compound	space group	case	expt.	method	remark	result
RbBiS2	R-3m	-	-	GLLB-SC	-	hole mass (harmonic mean over directions) 0.923 m_e
half-Heusler HfNiSn	F-43m	at 4 GPa	-	PBEsol	without LO-TO splitting	highest zone-center phonon frequency 242 cm⁻¹
lithium calcium germanate	I-42m	-	volume 10.89 Å³/atom (diffraction)	PBEsol	-	volume 10.8 Å³ per atom
HgCd2S3	P3m1	constrained to the HgZn2S3 lattice	-	GLLB-SC	-	calculated band gap 1.65 eV
AuCu3-type ScIn3	-	-	-	PBEsol	-	bulk modulus 65 GPa
disilver sulfide	Pn-3m	-	Ag2S (P21/c): volume 17.97 Å³/atom (diffraction)	optB88-vdW	-	volume 26.5 Å³ per atom
3C-carborundum	-	-	volume 10.35 Å³/atom (diffraction)	r2SCAN	-	volume 10.3 Å³ per atom
SrPd2P2	I4/mmm	-	volume 17.48 Å³/atom (diffraction)	PBEsol	-	volume 17.2 Å³ per atom
graphite (C)	P63/mmc	-	shear modulus 9.7 GPa (graphite, polycrystal, 298 K, isotropic graphite, extrapolated to zero porosity), Young's modulus 1000 GPa (graphite, single crystal, whisker, tensile along whisker axis), C11 1060 GPa (graphite, single crystal, 293 K), C12 180 GPa (graphite, single crystal, 293 K), C13 15 GPa (graphite, single crystal, 293 K), C33 36.5 GPa	rev-vdW-DF2	-	shear modulus (Hill average) 118.5 GPa; Young's modulus (Hill average) 285.3 GPa; elastic constant C11 1069 GPa; elastic constant C12 184.5 GPa; elastic constant C13 -4.20 GPa; elastic constant C33 42.92 GPa
InAlN2	R3m	-	-	PBEsol	-	elastic constant C13 89.17 GPa; elastic constant C33 344.9 GPa; elastic constant C44 61.19 GPa; Poisson's ratio (Hill average) 0.300; Vickers hardness (empirical estimate) 11.29 GPa; longitudinal speed of sound in a polycrystal 6.912 km/s
SnZnSe2	P-4m2	-	-	LDA	-	volume 27.7 Å³ per atom
TiMo2Al	P4/mmm	-	-	r2SCAN	-	elastic constant C13 96.13 GPa; elastic constant C33 341.8 GPa; elastic constant C44 61.63 GPa; Drude plasma energy (mean over directions) 4.545 eV; Drude plasma energy (in the basal plane) 3.213 eV; Drude plasma energy (along c) 6.427 eV
yttrium hexaboride	Pm-3m	-	-	SCAN	-	volume 9.7 Å³ per atom
magnesium germanium nitride	P3m1	under biaxial strain of -3% in the (0001) plane	-	PBE+D3	-	mean electron effective mass 0.15 electron masses
LiRuIn2	Fm-3m	-	-	PBEsol	-	elastic constant C44 77.42 GPa; Poisson's ratio (Hill average) 0.315; longitudinal speed of sound in a polycrystal 4.499 km/s; transverse speed of sound in a polycrystal 2.338 km/s; elastic Debye temperature 305.5 K
ordered Cd0.75Hg0.25S	P-4m2	-	-	PBE	-	mean electron effective mass 0.07 electron masses